1. Ga4Mn (space group Im-3m, cubic): RPBE spin contribution to the Mn magnetic moment 1.36 Bohr magnetons; vs expt.: ordered moment 0.8 μB (for Mn, at 1.5 K, by neutron powder diffraction, on a polycrystal)
2. CdI2-type manganese diiodide: rev-vdW-DF2 spin contribution to the Mn magnetic moment 4.38 Bohr magnetons; vs expt.: ordered moment 4.6 μB (CdI2 type, for Mn, helimagnetic phase)
3. scacchite (manganese dichloride) (space group R-3m, rhombohedral): vdW-DF-cx spin contribution to the Mn magnetic moment 4.33 Bohr magnetons
4. Mn3Al2Si3O12 (space group Ia-3d): LDA spin contribution to the Mn magnetic moment 4.17 Bohr magnetons
5. BiMnO3 (space group C2/c): SCAN spin contribution to the Mn magnetic moment 3.30 Bohr magnetons; vs expt.: BiMnO3 (monoclinic perovskite, C2): ordered moment 3.2 μB (for Mn, 20 K, neutron powder diffraction)